| crystal | space group | case | expt. | theory | remark | result |
|---|---|---|---|---|---|---|
| wurtzite indium antimonide(10-13) | No. 186 | - | - | r2SCAN+rVV10 | - | surface energy σ 0.58 J m-2 |
| TbSCl | No. 14 | temperature: 300 | - | r2SCAN+rVV10 | - | max. principal κL (300 K, BTE, r2SCAN) 3.27 W m⁻¹ K⁻¹; lattice contribution to the thermal conductivity at room temperature (directional average, single isotope per element, r2SCAN + BTE) 2.83 W m⁻¹ K⁻¹; 4-phonon to total scattering rate ratio for heat-carrying modes (phonon BTE, r2SCAN, 300 K) 10.0 %; Λ at κ_cum/κL = 0.5 (r2SCAN phonon BTE, 300 K) 18.1 nm; BTE-calculated LTC along the a axis at room temperature using r2SCAN 2.09 W m⁻¹ K⁻¹; BTE-calculated b-direction phonon thermal conductivity κph at room temperature in r2SCAN 3.12 W m⁻¹ K⁻¹ |
| MgPt7 | No. 225 | - | - | r2SCAN+rVV10 | - | magnetic moment per atom 0.00 μ_B/atom |
| CaLu2O4 | Pnma | - | - | r²SCAN | - | modulus of rigidity 75 GPa; tensile modulus 187 GPa |
| SiPN3 | No. 4 | - | - | r²SCAN | - | BTE-calculated LTC along the a axis at room temperature using r2SCAN 112.62 W m⁻¹ K⁻¹; BTE-calculated b-direction phonon thermal conductivity κph at room temperature in r2SCAN 118.31 W m⁻¹ K⁻¹; κL along c at room temperature (r2SCAN-BTE) 109.97 W m⁻¹ K⁻¹; Λ at κ_cum/κL = 0.5 (r2SCAN phonon BTE, 300 K) 276.2 nm; lattice contribution to the thermal conductivity at room temperature (directional average, single isotope per element, r2SCAN + BTE) 113.42 W m⁻¹ K⁻¹; 4-phonon to total scattering rate ratio for heat-carrying modes (phonon BTE, r2SCAN, 300 K) 4.4 % |
| ScRu4Ga3 | No. 229 | - | - | r²SCAN | - | modulus of rigidity 93 GPa; tensile modulus 242 GPa |
| Sr5CaO6 | C2/m | - | - | r²SCAN | - | magnetic moment per atom 0.00 μ_B/atom |
| zirconium pentatelluride | No. 63 | - | - | r2SCAN, with independent particles | - | 365 nm k value of the film 1.91; n (film, λ = 365 nm) 2.70 |
| MgInGaS4 | No. 82 | - | - | MPB, on r2SCAN+rVV10 with the gap of HSE06 | - | min. pitch of two adjacent waveguides operating at 1550 nm 1933 nm |
| CsYO2 | No. 194 | - | - | r2SCANh | - | magnetic moment per atom 0.00 μ_B/atom |
| LiInW2O8 | C2/c | - | - | r²SCAN | - | heat of formation -2.29 eV/atom |
| SrPtZn3Ge | P-6m2 | - | - | r2SCAN, from the Fermi surface | - | average plasma frequency ωp 4.65 eV |
| LiCaAl3N4 | No. 88 | - | - | HSE06 | - | calculated smallest direct band-gap energy Eg,dir 4.56 eV; volumetric mass density 3.08 g/cm³; signed distance to the hull of all other phases (positive above) 12 meV atom⁻¹ |
| MgZrSb | No. 139 | - | - | r²SCAN | - | heat of formation -0.59 eV/atom |
| PtVO4 | I41md | temperature: 300, mass of: Pt, mass: 51.0 | - | Boltzmann equation in the hybrid HSE06, with Pt's mass set to 51 | without scattering by spins | lattice thermal conductivity along the b axis at room temperature from the Boltzmann transport equation in HSE06 with the atomic mass of one element changed 17.08 W m⁻¹ K⁻¹; lattice thermal conductivity along the c axis at room temperature (BTE, HSE06) with the atomic mass of one element altered 24.71 W m⁻¹ K⁻¹ |
| AgCd2InSe4 | No. 8 | - | - | r2SCAN+rVV10 | - | cell volume per atom 28.0 Å³ per atom |
| boron carbide(010) | No. 8 | - | - | r²SCAN | - | VBM depth below vacuum 5.53 eV |
| Pd5Cd2In | No. 139 | - | - | phonons alone in PBEsol, at 300 K | - | electron mean free path at room temperature 21.0 nm |
| clinopyroxene NaCrGe2O6 | - | - | - | r2SCAN+U | without scattering by spins | lattice thermal conductivity along the a axis at room temperature from the Boltzmann transport equation with r2SCAN+U 3.71 W m⁻¹ K⁻¹; b-axis κL at room temperature from the phonon BTE with r2SCAN+U 3.99 W m⁻¹ K⁻¹; lattice thermal conductivity along the c axis at room temperature (BTE, r2SCAN+U) 5.63 W m⁻¹ K⁻¹; r2SCAN+U Boltzmann-transport lattice thermal conductivity κl along the highest-κ direction at room temperature 5.69 W m⁻¹ K⁻¹; average lattice thermal conductivity of the isotopically pure crystal at room temperature (BTE, r2SCAN+U) 4.47 W m⁻¹ K⁻¹ |
| chromium dinitride | No. 194 | - | - | r²SCAN | - | optical permittivity ε_opt 24.14; lowest optical phonon frequency at Γ 226 1/cm; highest zone-centre vibrational frequency including the LO shift 1201 1/cm; mean polar phonon frequency 700 1/cm |
| EuB2S4 | P21/c | temperature: 300 | - | Boltzmann equation in the hybrid HSE06 | without scattering by spins | average lattice thermal conductivity at room temperature from the Boltzmann transport equation (HSE06) 1.96 W m⁻¹ K⁻¹; lowest principal lattice thermal conductivity (LTC) at room temperature from an HSE06 phonon BTE calculation 1.20 W m⁻¹ K⁻¹; highest-to-lowest directional ratio of lattice thermal conductivity κl at room temperature obtained by solving the BTE with HSE06 2.26 |
| 2H-LiNbSe2 | - | - | - | r2SCAN+rVV10 | - | volumetric mass density 5.96 g/cm³; signed distance to the hull of all other phases (positive above) -33 meV atom⁻¹; cohesion energy 4.70 eV/atom |
| Ba2MnS3 | No. 62 | - | - | r²SCAN | - | magnetic moment per atom 0.00 μ_B/atom |
| AuScSeS | No. 156 | - | - | r²SCAN | - | heat of formation -1.16 eV/atom |
| TlCa2IrO6 | No. 12 | - | - | r²SCAN | - | cell volume per atom 12.6 Å³ per atom |
| Cu2SiS3 | No. 36 | - | thermal conductivity 2.3 W/(m K) (high-temperature allotrope, polycrystal, 298 K), thermal conductivity 2.3 W/(m K) (high-temperature form, 300 K) | r²SCAN | - | BTE-calculated LTC along the a axis at room temperature using r2SCAN 5.81 W m⁻¹ K⁻¹; BTE-calculated b-direction phonon thermal conductivity κph at room temperature in r2SCAN 5.82 W m⁻¹ K⁻¹; κL along c at room temperature (r2SCAN-BTE) 6.30 W m⁻¹ K⁻¹; Λ at κ_cum/κL = 0.5 (r2SCAN phonon BTE, 300 K) 209.1 nm; lattice contribution to the thermal conductivity at room temperature (directional average, single isotope per element, r2SCAN + BTE) 6.01 W m⁻¹ K⁻¹; 4-phonon to total scattering rate ratio for heat-carrying modes (phonon BTE, r2SCAN, 300 K) 14.6 % |
| Sr2PCl(10-14) | No. 166 | - | - | r2SCAN+rVV10 | - | surface energy σ 0.53 J m-2 |
| Hg4SeS3 | P-43m | - | - | r2SCAN+rVV10 | - | heat of formation -0.20 eV/atom |
| NaRhBi | No. 62 | - | - | r2SCAN+rVV10 | - | magnetic moment per atom 0.00 μ_B/atom |
| L11 NiCu | - | - | - | r2SCAN, from the optical spectrum | - | free-carrier plasma energy 5.71 eV |
| TiMoN2 | No. 59 | - | - | r²SCAN | - | heat of formation -1.19 eV/atom |
| calciotantite (CaTa4O11) | - | - | band gap 4.4 eV (powder), band gap 4.5 eV (optical transmission) | HSE06 | - | calculated smallest direct band-gap energy Eg,dir 5.22 eV; calculated Eg (with SOC) 4.93 eV |